DFT results

Within GGA-PBE, Li₂AgAlN₂ [Pmn2₁, No. 31] is found to have a cell parameter a of 3.218 Å, a lattice constant b of 8.269 Å and a c-axis lattice parameter of 4.843 Å. Zn at the Al position in CuAlSn₂O₆ [R3, No. 146] (1-in-4 replacement) was studied in GGA-PBE, where its cell parameter a equals 5.343 Å, its c-axis lattice parameter equals 13.95 Å, its average distance from the dopant site to its 6 nearest neighbors equals 2.136 Å and its change in average atomic volume equals 1.347 %. Within GGA-PBE, ordered Hf₀.₅Zr₀.₅C [R-3m, No. 166] is found to have a cell parameter a of 3.309 Å, a c-axis lattice parameter of 16.20 Å, a mass density of 9.525 g/cm³, a mean nearest-neighbor separation of 2.334 Å and a minimum distance between any two atoms of 2.328 Å. Within GGA-PBEsol, B at the C position in α-cristobalite-like carbon dioxide (12.5% B-doped) is found to have a cell parameter a of 4.083 Å, a c-axis lattice parameter of 5.575 Å, an average distance from the dopant site to its 4 nearest neighbors of 1.461 Å and a change in average atomic volume of 2.549 %. A freestanding sheet of copper tungsten sulfide was studied in r²SCAN, where its cell parameter a equals 5.420 Å and its separation of the outermost nuclei along the surface normal equals 2.578 Å. Within GGA-PBE, VMoN₂ [P-3m1, No. 164] is found to have a cell parameter a of 5.621 Å and a c-axis lattice parameter of 5.502 Å. Na₂LiF₃ [P-3m1, No. 164] was studied in GGA-PBE, where its cell parameter a equals 3.170 Å and its c-axis lattice parameter equals 7.842 Å. Within GGA-PBE, MgZn₅S₆ [Cm, No. 8] is found to have a cell parameter a of 14.36 Å, a lattice constant b of 3.877 Å and a c-axis lattice parameter of 9.243 Å. Within PBE+D3(BJ), diindium pentatelluride [Cmc2₁, No. 36] is found to have a cell parameter a of 4.321 Å, a lattice constant b of 16.29 Å, a c-axis lattice parameter of 13.32 Å, a mass density of 6.147 g/cm³, a mean nearest-neighbor separation of 2.830 Å and a mean interlayer spacing ⟨d⟩ of 6.658 Å. Y₂Sc₂AlN₅ [R3m, No. 160] was studied in GGA-PBEsol, where its cell parameter a equals 3.231 Å and its c-axis lattice parameter equals 39.29 Å. Within GGA-PBE, ordered Sc₀.₅Al₀.₅N [P3m1, No. 156] is found to have a cell parameter a of 3.340 Å, a c-axis lattice parameter of 5.210 Å, a mass density of 3.298 g/cm³, a mean nearest-neighbor separation of 1.953 Å and a minimum distance between any two atoms of 1.891 Å. Within GGA-PBEsol, ordered W₀.₅Mo₀.₅GeSi [P4mm, No. 99] is found to have a cell parameter a of 3.252 Å and a c-axis lattice parameter of 8.011 Å. Within GGA-PBEsol, Au₃PS₃ [R3c, No. 161] is found to have a cell parameter a of 10.49 Å and a c-axis lattice parameter of 8.974 Å. Within GGA-PBEsol, In substituting for Ga in AlCu2GaO4 [P-3m1] (1 in 4) is found to have a cell parameter a of 2.955 Å, a c-axis lattice parameter of 11.39 Å, an average distance from the dopant site to its 6 nearest neighbors of 2.109 Å and a change in average atomic volume of 3.242 %. Within GGA-PBEsol, CdZnO2 [R3m] is found to have a cell parameter a of 3.353 Å and a c-axis lattice parameter of 17.00 Å. Within GGA-PBEsol, silver cobaltite [R-3m, No. 166] is found to have a cell parameter a of 2.843 Å and a c-axis lattice parameter of 18.34 Å. Measurements on it find a = 2.873, c = 18.336 Å (3-layer polytype, powder). Within GGA-PBE, ordered Cs₀.₅Rb₀.₅ [Pm-3m, No. 221] is found to have a cell parameter a of 5.898 Å, a mass density of 1.767 g/cm³, a mean nearest-neighbor separation of 5.108 Å and a minimum distance between any two atoms of 5.108 Å. Ru at the Fe position (next to 8 Fe and 4 Pt) in Fe₆PtPd [P4/mmm, No. 123] (4.17% Ru-doped) was studied in GGA-PBEsol, where its cell parameter a equals 3.688 Å, its c-axis lattice parameter equals 7.293 Å, its average distance from the dopant site to its 12 nearest neighbors equals 2.597 Å and its change in average atomic volume equals 0.171 %. Within GGA-PBEsol, Li₃Ga₂ [R-3m, No. 166] is found to have a cell parameter a of 4.342 Å and a c-axis lattice parameter of 13.79 Å. As measured, it has a = 4.367, c = 13.896 Å (diffraction). Sr at the Y position in YRu₃B₂ [Cmmm, No. 65] (doped at 1 in 6, biaxially strained by -1.6% in the (10-10) plane) was studied in LDA, where its cell parameter a equals 5.332 Å, its lattice constant b equals 9.581 Å, its c-axis lattice parameter equals 2.925 Å, its average distance from the dopant site to its 20 nearest neighbors equals 3.106 Å and its change in average atomic volume equals 0.553 %. Within GGA-PBEsol, BVO₄ [I-4, No. 82] is found to have a cell parameter a of 4.973 Å and a c-axis lattice parameter of 7.246 Å. Within GGA-PBE, ordered Cd₀.₅Zn₀.₅S [P-4m2, No. 115] (-1.5% biaxial strain in the (001) plane) is found to have a cell parameter a of 3.939 Å and a c-axis lattice parameter of 5.854 Å. Pt₃Ag₂Au [P4/mmm, No. 123] was studied in GGA-PBEsol, where its cell parameter a equals 2.783 Å, its c-axis lattice parameter equals 12.23 Å, its mass density equals 17.49 g/cm³, its mean nearest-neighbor separation equals 2.772 Å, its mean separation ⟨d⟩ between gold and its 12 closest neighbors equals 2.859 Å and its mean separation ⟨d⟩ between silver and its 12 closest neighbors equals 2.842 Å. Cd at the In position (site 2 of 2) in ordered In₀.₄Ga₀.₆As [Cm, No. 8] (1-in-6 replacement) was studied in GGA-PBEsol, where its cell parameter a equals 7.123 Å, its lattice constant b equals 4.117 Å, its c-axis lattice parameter equals 17.05 Å, its average distance from the dopant site to its 4 nearest neighbors equals 2.572 Å and its change in average atomic volume equals -0.516 %. Within GGA-PBE, HfMoN₂ [P-6m2, No. 187] is found to have a cell parameter a of 3.639 Å, a c-axis lattice parameter of 4.446 Å, a mass density of 9.851 g/cm³, a mean nearest-neighbor separation of 2.101 Å and a minimum distance between any two atoms of 2.101 Å. Within PBE+D3(BJ), P substituting for Se (site 3 of 3) in Hf2Se3Te [P3m1] (1 in 12) is found to have a cell parameter a of 3.737 Å, a c-axis lattice parameter of 12.29 Å, an average distance from the dopant site to its 3 nearest neighbors of 2.536 Å and a change in average atomic volume of -1.874 %. Within r²SCAN, Si at the Sn position in SrAlSnH [P3m1, No. 156] (1-in-9 replacement) is found to have a cell parameter a of 4.463 Å, a c-axis lattice parameter of 5.104 Å, an average distance from the dopant site to its 3 nearest neighbors of 2.500 Å and a change in average atomic volume of -1.634 %. B at the C position in Ti₂CN [I4₁/amd, No. 141] (25% B-doped) was studied in GGA-PBE, where its cell parameter a equals 4.302 Å, its c-axis lattice parameter equals 8.629 Å, its average distance from the dopant site to its 6 nearest neighbors equals 2.178 Å and its change in average atomic volume equals 1.276 %. As at the Ge position (site 1 of 5) in Ge₅Si₉ [R3m, No. 160] (1-in-15 replacement) was studied in GGA-PBEsol, where its cell parameter a equals 3.909 Å, its c-axis lattice parameter equals 66.71 Å, its average distance from the dopant site to its 4 nearest neighbors equals 2.430 Å and its change in average atomic volume equals -0.106 %. Within GGA-PBEsol, In at the Ti position in ordered Sr₀.₅Ca₀.₅TiO₃ [I-42m, No. 121] (1-in-8 replacement) is found to have a cell parameter a of 5.457 Å, a c-axis lattice parameter of 7.887 Å, an average distance from the dopant site to its 6 nearest neighbors of 2.099 Å and a change in average atomic volume of 2.603 %. Within GGA-PBE, Sb substituting for Si (next to 4 Si, 1 Ta and 3 Ti) in Ti3TaSi8 [Amm2] (4.17% Sb) is found to have a cell parameter a of 7.237 Å, a lattice constant b of 3.577 Å, a c-axis lattice parameter of 13.75 Å, an average distance from the dopant site to its 8 nearest neighbors of 2.714 Å and a change in average atomic volume of 2.313 %. ordered GaAl₀.₅In₀.₅O₃ [R3, No. 146] was studied in GGA-PBEsol, where its cell parameter a equals 5.088 Å and its c-axis lattice parameter equals 13.48 Å.